Computed values

formula; space group; case; functional; remark; result; measured
dolomite-type BaB2TiO6; R-3; +2% uniaxial strain along [0001]; PBEsol; -; "min. optical phonon freq. at Γ (imag. as negative) 86.09 cm-1; relative permittivity εr (electronic contribution, averaged over directions) 4.142; directionally averaged long-wavelength refractive index 2.035; refractive index difference ne − no -0.251"; -
SnSiO4; F-43m; -; PBE0@PBE; -; calculated direct gap Eg,dir 5.665 eV; -
tetradymite-type Sb2SeTe2; R-3m; +3.6% uniaxial strain along [0001]; PBE+D3(BJ); without LO-TO splitting; highest optical phonon frequency at Γ 183 cm-1; unstrained Sb2SeTe2 (rhombohedral tetradymite-type, R-3m): highest zone-centre phonon = 168 cm⁻¹ (300 K, polarised micro-Raman)
VCrCl6; -; ultrathin sheet; HSE06; -; magnetization M 0.62 μB/atom; -
LiCuTi4S8; F-43m; -; PBEsol; -; ΔHf -1.33 eV per atom; -
CaMnBi2; P4/nmm; -; LDA (VWN); -; calculated energy band gap 0.00 eV; band gap = 0 eV (a metal, no gap)
LaRhIn5; P4/mmm; -; PBEsol; -; density of states within about 0.2 eV of the Fermi energy 0.344 states/eV per atom; -
Y2GeSiO7; Cm; uniaxial [001] strain of -1.5%; PBE; -; volume 13.8 Å³ per atom; -
rock-salt CrN; Fm-3m; -; r²SCAN+rVV10; not the ground state; "density of states within about 0.2 eV of the Fermi energy 0.319 states/eV per atom; ⟨vF⟩ 2.746 10⁵ m/s; spin polarisation near the Fermi level 73.34 %; max. atomic spin moment ms 2.856 μ_B"; ordered moment = 2.4 μB (for Cr, in the orthorhombic phase below the Néel point, by neutron diffraction)
Ag2PdH4; I4/mmm; -; LDA; -; min. optical phonon freq. at Γ (imag. as negative) -341.0 cm-1; -
Co2HfV2; I4/mmm; -; PBEsol; -; ΔHf 0.06 eV per atom; -
MnVO4; Cmmm; -; PBE; doubtful; "density of states within about 0.2 eV of the Fermi energy 0.446 states/eV per atom; spin polarisation near the Fermi level 7.41 %"; -
potassium tetrabromopalladate(II); P4/mmm; -; PBEsol; doubtful; "relative permittivity εr (electronic contribution, averaged over directions) 3.191; directionally averaged long-wavelength refractive index 1.786"; -
C; -; sheet, +2.4% biaxial strain in its plane; LDA; -; E_vac − EF 4.76 eV; -
Sc2GaAlN4; Cm; (001) plane strained biaxially by -1.5%; r²SCAN+rVV10; -; calculated direct gap Eg,dir 2.056 eV; -
hexagonal diamond Si; P63/mmc; -2.25% biaxial strain in the (0001) plane, other dimensions held; modified Tersoff (force field); -; "strain energy per atom 16.62 meV atom⁻¹; average of the two in-plane principal stresses (tension taken as positive) -6.212 GPa"; -
In2GaAlO4; P-31m; -; MACE-MPA-0 (machine-learned potential); -; volume 12.9 Å³ per atom; -
gallium(II) sulfide; -; ultrathin sheet, +3% in-plane biaxial strain; PBE; -; conduction band minimum below the vacuum level 4.36 eV; -
Ni4MnVO8; Imm2; -; r²SCAN; -; max. atomic spin moment ms 3.750 μ_B; -
SnSi3O8; P2/m; uniaxial [001] strain of +0.75%; HSE06@PBE; -; calculated energy band gap 4.95 eV; -
InGa4AlN6; Cm; -; SevenNet-l3i5 (machine-learned potential); -; "G_VRH 86.11 GPa; E_VRH 220.2 GPa; isotropic Poisson ratio (VRH) 0.279; theoretical Vickers hardness (Hv, empirical model) 13.00 GPa; vL (polycrystal) 6.994 km s⁻¹; S-wave velocity of the polycrystalline material 3.874 km s⁻¹"; -
Ga2TeSe; -; ultrathin sheet, uniaxial strain of +2% in the sheet plane, transverse to the shortest primitive vector; r²SCAN; doubtful; conduction band minimum below the vacuum level 4.18 eV; -
MoCo3; Pm-3m; -; r²SCAN; doubtful; "vL (polycrystal) 6.739 km s⁻¹; S-wave velocity of the polycrystalline material 3.726 km s⁻¹; Debye temperature from elastic wave velocities 550.7 K"; -
B2AlP3; Imm2; -; PBEsol; doubtful: the gap is so narrow that the bands may be inverted; hole effective mass mh* harmonically averaged over directions 0.322 m₀; -
MoRuCuAl6; I4mm; -; PET-OMat-S (machine-learned potential); -; "G_VRH 27.00 GPa; E_VRH 74.53 GPa; elastic stiffness c11 119.8 GPa; elastic stiffness c12 101.2 GPa; elastic stiffness c13 88.54 GPa; elastic stiffness c33 136.6 GPa"; -
In5AlP4As2; P3m1; -; MACE-MPA-0 (machine-learned potential); -; "G_VRH 27.12 GPa; E_VRH 71.20 GPa; elastic stiffness c11 102.1 GPa; elastic stiffness c12 53.53 GPa; elastic stiffness c13 35.39 GPa; elastic stiffness c33 118.2 GPa"; -
Zn2STe; P3m1; P3m1-type order, 38% pairs of dissimilar atoms; PBE; -; "D_calc 4.906 g/cm³; nearest-neighbor distance averaged over all atoms 2.448 Å; length of lattice vector a 4.108 Å; unit-cell edge length c 26.90 Å"; -
TiVGa5; Pmc21; +2% biaxial strain in the (010) plane; r²SCAN; -; "length of lattice vector a 2.776 Å; b lattice parameter 8.903 Å; unit-cell edge length c 9.180 Å; D_calc 6.549 g/cm³; nearest-neighbor distance averaged over all atoms 2.674 Å; minimum first-shell coordination distance d_min of V 2.657 Å"; -
RuFe2Ni; P4/mmm; P = 10 GPa; PBE; -; volume change -6.378 %; -
Mg2GaAl3O8; C2/m; -; PBE; -; "minimum first-shell coordination distance d_min of Ga 1.967 Å; distance from Ga to its farthest first-shell neighbor 2.044 Å"; -
tetragonal lead titanate; P4mm; (001) plane strained biaxially by +2%; PBEsol; -; "length of lattice vector a 3.953 Å; nearest-neighbor distance averaged over all atoms 2.020 Å; minimum first-shell coordination distance d_min of Pb 2.534 Å"; unstrained PbTiO3 (tetragonal perovskite, P4mm): a = 3.902, c = 4.156 Å (single crystal, 298 K, neutron diffraction)
TaSbO5; Pm; -; PET-MAD-S 1.6+D3(BJ) (machine-learned potential); -; volume 13.6 Å³ per atom; -